First-principles data

NaCl-type barium selenide ((001) in-plane biaxial strain of +2.4%, no out-of-plane cell relaxation) was studied in hybrid DFT (HSE06), where its calculated band gap equals 3.0 eV. Experiment gives unstrained BaSe (NaCl type, Fm-3m) a band gap of 3.42 eV (single crystal, 2 K, indirect, X conduction band to Gamma valence band).
Within r2SCAN+rVV10, TaTi₂ (P3m1) is found to have a calculated band gap of 0.0 eV.
ordered AlP₀.₅Sb₀.₅ (R3m) was studied in HSE06@PBE, where its calculated band gap equals 1.0 eV.
Within DFT-PBEsol, Zn₂CaP₂ (P3̄m1) (-0.75% isotropic strain within the (112̄0) plane) is found to have a calculated band gap of 0.6 eV.
Within HSE06@PBE, elpasolite cesium silver antimony chloride (+3% isotropic strain within the (001) plane) is found to have a calculated band gap of 2.0 eV.
gallium(III) phosphide (under uniaxial strain of +2% in the [110] direction, other dimensions fixed) was studied in PBE+D3, where its calculated band gap equals 1.4 eV. In experiments on unstrained GaP (F-43m), the band gap is 2.35 eV (an indirect gap, at 1.3 K).
Within DFT (r2SCAN), NbVO4 (I41md) (remark: doubtful: the gap is so narrow that the bands may be crossed or inverted) is found to have a calculated band gap of 0.1 eV.
A-type yttria (pressurized to 3 GPa) was studied in rSCAN, where its calculated band gap equals 4.7 eV. As measured, Y2O3 (Ia-3) at ambient pressure has a band gap of 5.6 eV (approximate value).
Within HSE06@PBE, ZrLi₈O₆ (R3̄) (shear strain of +1.8% between the [112̄0] and [11̄00] directions) is found to have a calculated band gap of 7.0 eV.
Sc6InN7 (C2/m) (+4.5% shear strain between [010] and [100]) was studied in DFT-PBE, where its calculated band gap equals 0.5 eV.
Within HSE06@PBE, ZnK₆S₄ (P6₃mc) (+0.75% strain applied along the [112̄0] axis) is found to have a calculated band gap of 3.0 eV.
Within optB86b-vdW, silver chromite (C2/m) is found to have a calculated band gap of 0.8 eV. In the lab, AgCrO2 (R-3m) shows a band gap of 1.68 eV.
Within HSE06@PBE, Sb₃As₅O₁₂ (P1) is found to have a calculated band gap of 4.3 eV.
Within DFT-PBE, Hf4CN3 (Cmmm) (-0.75% uniaxial strain along [010]) is found to have a calculated band gap of 0.0 eV.
1T-hafnium diselenide (shear strain of +0.75% between the [112̄0] and [0001] directions) was studied in GW (G0W0@PBE), where its calculated band gap equals 0.9 eV. Experimentally, HfSe2 (P-3m1) has a band gap of 1.13 eV (n-type).
lithium auride (R3̄m) was studied in PW91+SOC, where its calculated band gap equals 0.0 eV.